Computed values

Compound  Space group  Method  Remark  Result  experimental value
Mg2In2O5  Cmcm  HSE  -  calculated minimum direct band gap 3.75 eV; mass density 6.02 g/cm³; ΔE vs. competing phases 92 meV/atom  -
AgHg2AlTe4  I-42m, No. 121  HSE  -  calculated minimum direct band gap 0.97 eV  -
KNaEuNbO5  P4/nmm, No. 129  HSE  -  calculated minimum direct band gap 3.50 eV  -
antiferroelectric NH4H2PO4  -  HSE  -  calculated minimum direct band gap 7.27 eV  NH4H2PO4 (I-42d): optical gap = 6.8 eV (approximate one-photon absorption edge)
AuGaSe2  Ibam  HSE  -  calculated minimum direct band gap 1.05 eV  -
Ni4MnO5  R-3m, No. 166  r2SCAN+U  -  calculated minimum direct band gap 2.89 eV  -
magnesium dibromide  P-3m1, No. 164  HSE  -  calculated minimum direct band gap 5.58 eV  band gap = 8.2 eV
silicon ditelluride  I-42d, No. 122  HSE  -  calculated minimum direct band gap 2.22 eV  -
Cu6HfTaTe7I  R3m, No. 160  HSE  -  calculated minimum direct band gap 0.70 eV  -
SrPb3Dy2Ta2O12  P2_1, No. 4  HSE  4f levels left out  calculated minimum direct band gap 4.41 eV  -
CdZnTeSe  R3m, No. 160  HSE  -  calculated minimum direct band gap 1.65 eV  -
antifluorite potassium monoxide  -  HSE  -  calculated minimum direct band gap 3.66 eV  -
AgHg3Cl3  P4/mmm, No. 123  HSEsol  -  calculated minimum direct band gap 1.83 eV; calculated band-gap energy (incl. SOC) 0.52 eV; mass density 6.69 g/cm³; ΔE vs. competing phases 127 meV/atom  -
Cs6K4Pd3Pt2C10  C2/m, No. 12  HSE  -  calculated minimum direct band gap 2.05 eV; calculated band-gap energy (incl. SOC) 1.73 eV  -
Na3LiBe2F8  C2/c, No. 15  GGA-PBEsol  -  calculated minimum direct band gap 6.69 eV  -
zircon-type lutetium vanadate  I4_1/amd, No. 141  HSE  -  calculated minimum direct band gap 4.48 eV  band gap = 3.79 eV (normal-incidence reflectance maximum)
Ba2Gd2O5  P4mm  HSE  -  calculated minimum direct band gap 3.90 eV; calculated band-gap energy (incl. SOC) 3.79 eV  -
HfSnSe4  P-3m1, No. 164  HSE06+D3  -  calculated minimum direct band gap 1.70 eV; mass density 7.01 g/cm³  -
TlMoO4  P-3  r²SCAN  -  calculated minimum direct band gap 3.54 eV; calculated band-gap energy (incl. SOC) 3.36 eV  -
KCaVO4  P2_1/c, No. 14  HSE  -  calculated minimum direct band gap 5.64 eV; mass density 2.13 g/cm³; ΔE vs. competing phases 32 meV/atom  -
Cs2CdBeAu2Te4  C222, No. 21  r2SCANh  -  calculated minimum direct band gap 2.94 eV; mass density 6.05 g/cm³  -
Ni2FeO3  Immm, No. 71  r²SCAN  -  calculated minimum direct band gap 0.68 eV  -
NaSbSe2  R-3m, No. 166  HSE  -  calculated minimum direct band gap 1.38 eV; calculated band-gap energy (incl. SOC) 1.07 eV  NaSbSe2 (Fm-3m): band gap = 1.3 eV (298 K, approximate)
CuNiO2  I41/amd  HSEsol  -  calculated minimum direct band gap 2.57 eV; mass density 7.06 g/cm³; ΔE vs. competing phases 73 meV/atom  -